Calculated properties

Q: What does HSE06 hybrid DFT give for F3 O1 Ta1 (space group Immm)?
A: The calculated bandgap is 4.49 eV.

Q: What does r2SCAN+U, Reuss's bound at 300 K give for Mo2 O7 Tm2 (space group I4_1/a)?
A: The bulk modulus at 300 K (Reuss average, r2SCAN+U) is 192.5 GPa.

Task: estimate the Boltzmann equation in r2SCAN, with Li's mass set to 23 result for Li2 N2 W1 (space group P6_3/mmc) (temperature: 300, mass of: Li, mass: 23.0).
Answer: r2SCAN Boltzmann-transport lattice thermal conductivity κ_lat at 300 K, averaged over x, y and z, with the mass of one element artificially changed 52.62 W m⁻¹ K⁻¹, r2SCAN Boltzmann-transport lattice thermal conductivity κl along the best-conducting direction at 300 K after mass substitution on one element 71.79 W m⁻¹ K⁻¹, r2SCAN BTE phonon thermal conductivity κph in the direction of poorest heat conduction at 300 K, with one element assigned a different mass 14.27 W m⁻¹ K⁻¹, ratio of κph along the most conductive direction to that along the least conductive at 300 K with one element assigned a different mass (Boltzmann transport, r²SCAN meta-GGA) 5.03, κ_lat (avg., isotopically pure, 300 K, r2SCAN-BTE, mass of one element modified) 59.30 W m⁻¹ K⁻¹ and r²SCAN BTE mode-averaged phonon linewidth normalized by frequency at 300 K with mass substitution on one element 0.47 %

Q: What does rev-vdW-DF2 give for CO2-III?
A: The mean atomic volume is 14.8 Å^3/atom.
Measurements on CO2 (Pa-3) find a volume of 14.82 Å³/atom (150 K, diffraction).

Task: estimate the HSE06 hybrid DFT result for CaTa3ON5 (space group P31).
Answer: mean atomic volume 12.1 Å^3/atom

Q: What does r2SCAN+rVV10 give for Ge2 Pb1 Sn1 Te4 (space group R3m)?
A: The formation energy is -0.19 eV atom⁻¹.

Q: What does r2SCAN meta-GGA give for PbTiS3 (space group Pnma)?
A: The net spin moment is 0.00 μB/atom.

Q: What does r2SCAN+D4 give for Ga1 Si1 V1 (space group Cmcm)?
A: The net spin moment is 0.00 μB/atom.

Task: estimate the r2SCAN meta-GGA result for Be3MoN4 (space group Pmn21).
Answer: Fröhlich αe 1.23, large-polaron binding energy Ep (electrons) 136.2 meV, large-polaron mass m_pol (electrons) 2.078 m_0, average energy of the polar LO modes 109 meV, clamped-ion dielectric constant ε∞ for polaron modeling 6.45 and zero-frequency permittivity ε(0) used in polaron modelling 14.1

Q: What does r2SCAN meta-GGA give for Hf4 N15 Sc8 Zn1 Zr2 (space group C2/m)?
A: The mass per unit volume is 7.40 g/cm³, the cohesive energy is 6.73 eV atom⁻¹ and the DOS at the Fermi level is 0.187 per eV per atom.

Task: estimate the r2SCAN+rVV10 result for the (11-1) surface of SmHgW2O8 (space group P-1).
Answer: γ_surf 0.63 J/m2

Q: What does HSE06 hybrid DFT give for Ba1 La1 Lu1 O6 Ti1 (space group Pc)?
A: The calculated bandgap is 4.63 eV.